## CdLiKTe2 (I-4m2, no. 119)
PET-OMAD-S (machine-learned potential) results
remark: without LO-TO splitting
highest-frequency Γ mode without LO–TO splitting: 284 cm-1

## scheelite-type VYO4
DFT-PBEsol results
remark: without LO-TO splitting
highest-frequency Γ mode without LO–TO splitting: 832 cm-1
lab value: highest zone-centre phonon = 829 cm⁻¹ (Raman)

## HgMn3SeTe3 (P3m1)
DFT (r2SCAN) results
remark: not the ground state; without LO-TO splitting
highest-frequency Γ mode without LO–TO splitting: 221 cm-1

## ceria (CeO2) (Fm-3m), +1.5% shear strain between [001] and [110]
DFT-PBEsol results
remark: without LO-TO splitting
highest-frequency Γ mode without LO–TO splitting: 435 cm-1
lab value: unstrained CeO2 (cubic fluorite, Fm-3m): highest zone-centre phonon = 464 cm⁻¹ (ceramic, 300 K, Raman scattering)